DFT results

## NbInO4 (space group No. 13)
hybrid DFT (HSE06) results
atomic volume: 12.0 A^3/atom
expt.: volume = 11.96 Å³/atom (diffraction)

## chalcopyrite GaCuTe2
vdW-DF-cx results
formation energy from the elements: -0.21 eV atom⁻¹
expt.: formation enthalpy = -168.2 kJ/mol

## KI (space group No. 225)
revPBE+D3 results
atomic volume: 43.6 A^3/atom
expt.: volume = 43.78 Å³/atom (diffraction)

## NbF5 (space group C2/m)
vdW-DF2 results
a-axis lattice constant: 9.666 Å
b-axis lattice constant: 14.604 Å
c: 5.092 Å
angle between the a and c axes: 97.43 deg
expt.: a = 9.486, b = 14.297, c = 4.989 Å (single crystal, 100 K, single-crystal XRD, on the paper's own axes)

## Ce15B8N25 (space group R-3c)
RPBE results
m_spin(Ce): 0.46 μ_B

## hexagonal Laves phase Os2Y
LAK results
atomic volume: 18.4 A^3/atom

## Ta3N5 (space group Cmcm)
PBE0 results
a-axis lattice constant: 3.867 Å
b-axis lattice constant: 10.246 Å
c: 10.277 Å
expt.: a = 3.886, b = 10.212, c = 10.262 Å (diffraction, on the paper's own axes)

## LuFe2O4 (space group R-3m)
hybrid DFT (HSE06) results
atomic volume: 12.1 A^3/atom
expt.: volume = 12.34 Å³/atom (diffraction)

## K2O2 (space group Cmce)
PBE+D3 results
atomic volume: 18.9 A^3/atom
expt.: volume = 19.10 Å³/atom (diffraction)

## hexagonal Sc3In (space group P63/mmc)
BLYP results
net spin moment: 0.30 Bohr magnetons per atom
expt.: saturation moment per atom = 0.0338 μB

## CuCaP2O7 (space group No. 14)
RPBE results
remark: in its own antiferromagnetic order
net spin moment: 0.00 Bohr magnetons per atom

## Sb5O7I (space group No. 14)
DFT (r2SCAN) results
atomization energy per atom: 3.91 eV atom⁻¹

## Au2Er (space group No. 139)
revTPSS results
atomic volume: 19.7 A^3/atom
expt.: volume = 19.94 Å³/atom (diffraction)

## KV2O13I3 (space group No. 46)
rVV10 results
formation energy from the elements: -1.33 eV atom⁻¹

## OsO4 (space group No. 15)
rev-vdW-DF2 results
formation energy from the elements: -1.05 eV atom⁻¹
expt.: formation enthalpy = -394.1 kJ/mol, or -0.8169 eV/atom

## ilmenite BiNaO3 (space group No. 148)
DFT (r2SCAN) results
formation energy from the elements: -1.28 eV atom⁻¹